In experiments on unstrained NaNbO3 (R3c), the volume is 11.93 Å³/atom (84 K, diffraction).
Q: What does WC give for NaNbO3 in R3c (+0.8% biaxial strain in the (0001) plane)?
A: The volume is 12 Å³/atom.

Q: What does PBE+D3 give for ordered SnS<sub>0.5</sub>Se<sub>1.5</sub> in P-3m1 ((0001)-plane biaxial strain: -1%)?
A: The volume is 26 Å³/atom.

When unstrained Bi2Te3 (R-3m) is measured, the volume is 33.87 Å³/atom (diffraction).
Q: What does LDA give for Bi2Te3 in R-3m (-0.75% biaxial strain in the (0001) plane)?
A: The volume is 33 Å³/atom.

Task: estimate the SevenNet-0 (machine-learned potential) result for FeMnSn in P6<sub>3</sub>/mmc.
Answer: volume 15 Å³/atom

Q: What does LDA+U give for Au<sub>2</sub>Gd in P6/mmm (at p = 3 GPa)?
A: The volume is 20 Å³/atom.

Task: estimate the MACE-MPA-0 (machine-learned potential) result for ordered Sn<sub>0.5</sub>Ge<sub>0.25</sub>Si<sub>0.25</sub> in P-4m2 ((001)-plane biaxial strain: -1%).
Answer: volume 28 Å³/atom

Task: estimate the PW91 result for F<sub>6</sub>LaLu in P2/m.
Answer: volume 16 Å³/atom

In the lab, OV (Fm-3m) shows a volume of 8.74 Å³/atom (diffraction).
Task: estimate the PBEsol result for rock-salt OV in Fm-3m.
Answer: volume 9 Å³/atom

Experiment gives unstrained C (Fd-3m) a volume of 5.67 Å³/atom (diffraction).
Task: estimate the r2SCAN result for diamond (C) ((110)-plane biaxial strain: +2%).
Answer: volume 6 Å³/atom

Task: estimate the PBE+D3(BJ) result for AlB<sub>3</sub>Sb<sub>4</sub> in Pmm2 (remark: doubtful: it relaxed to a cell whose proportions differ from the given one's by over 8%).
Answer: volume 23 Å³/atom

Q: What does r2SCAN give for FeO<sub>6</sub>Sr<sub>2</sub>Ti in Fm-3m?
A: The volume is 12 Å³/atom.

In the lab, unstrained AgCl (Fm-3m) shows a volume of 21.33 Å³/atom (diffraction).
Q: What does GFN1-xTB (tight binding) give for rock-salt AgCl in Fm-3m (-1.6% [001] uniaxial strain)?
A: The volume is 22 Å³/atom.

In the lab, CuO2Sc (P63/mmc) shows a volume of 12.77 Å³/atom (50 K, diffraction).
Task: estimate the PBE+D3(BJ) result for CuO<sub>2</sub>Sc in P4/mmm.
Answer: volume 10 Å³/atom

Q: What does PBEsol give for C<sub>4</sub>Si<sub>3</sub>Ta in P3m1?
A: The volume is 11 Å³/atom.

Q: What does PET-MAD-S 1.6 (machine-learned potential) give for O<sub>3</sub>PbPd<sub>2</sub> in Cmmm (at p = 12 GPa)?
A: The volume is 13 Å³/atom.

Experimentally, unstrained PtTe2 (P-3m1) has a volume of 24.43 Å³/atom (diffraction).
Task: estimate the PBE+D3(BJ) result for PtTe2 in P-3m1 (+1% biaxial strain in the (10-10) plane).
Answer: volume 24 Å³/atom

When GaSe (P63/mmc) at ambient pressure is measured, the volume is 24.24 Å³/atom (diffraction).
Task: estimate the PET-OMAD-S+D3(BJ) (machine-learned potential) result for beta-GaSe in P63/mmc (at 1.5 GPa).
Answer: volume 22 Å³/atom

Q: What does Tersoff (force field) give for ordered Ge<sub>0.125</sub>Si<sub>0.875</sub> in Pmm2 (at p = 2 GPa)?
A: The volume is 20 Å³/atom.

Task: estimate the PBEsol result for ordered RuZr<sub>0.5</sub>Ti<sub>0.5</sub>N<sub>2</sub> in Cmmm (at p = 2 GPa).
Answer: volume 10 Å³/atom

Measurements on FeNi (P4/mmm) find a volume of 11.49 Å³/atom (diffraction).
Q: What does EAM (force field) give for FeNi in R-3m?
A: The volume is 11 Å³/atom.

In the lab, unstrained LiAlO2 (P41212) shows a volume of 10.52 Å³/atom (diffraction).
Task: estimate the rigid-ion Morse (force field) result for alpha-LiAlO2 in R-3m (-1% biaxial strain in the (0001) plane).
Answer: volume 8 Å³/atom

Task: estimate the PBE result for AsTi in P6<sub>3</sub>/mmc ((0001)-plane biaxial strain: -1%).
Answer: volume 17 Å³/atom

Task: estimate the PBE+D3(BJ) result for HfS<sub>7</sub>SeSn<sub>3</sub> in P3m1 (at p = 1.5 GPa).
Answer: volume 22 Å³/atom

Task: estimate the PBE result for AgCoCu<sub>2</sub> in P2/m.
Answer: volume 13 Å³/atom

Q: What does PBEsol give for HfO<sub>8</sub>Ti<sub>2</sub>V in Cmmm?
A: The volume is 11 Å³/atom.

Task: estimate the r²SCAN+D3(BJ) result for B2 LiMg in Pm-3m.
Answer: volume 20 Å³/atom

In experiments on unstrained LiNbO3 (R3c), the volume is 10.63 Å³/atom (293 K, diffraction).
Task: estimate the PBE result for ferroelectric LiNbO3 in R3c (+2.4% biaxial strain in the (11-20) plane).
Answer: volume 11 Å³/atom

Q: What does r2SCAN give for ordered TiGe<sub>0.5</sub>Si<sub>1.5</sub> in C222?
A: The volume is 14 Å³/atom.

Task: estimate the PBE+U+D3(BJ)-ATM result for BaSc2TiO6 in R32.
Answer: volume 13 Å³/atom

Q: What does PET-MAD-S 1.6 (machine-learned potential) give for Al<sub>2</sub>C<sub>3</sub>Zr<sub>5</sub> in R-3m ((0001)-plane biaxial strain: -1%)?
A: The volume is 16 Å³/atom.

Q: What does PBE give for Zn5S2Se3 in I-4m2?
A: The volume is 22 Å³/atom.

Q: What does optB88-vdW give for NiPtRu<sub>2</sub> in P2/m?
A: The volume is 14 Å³/atom.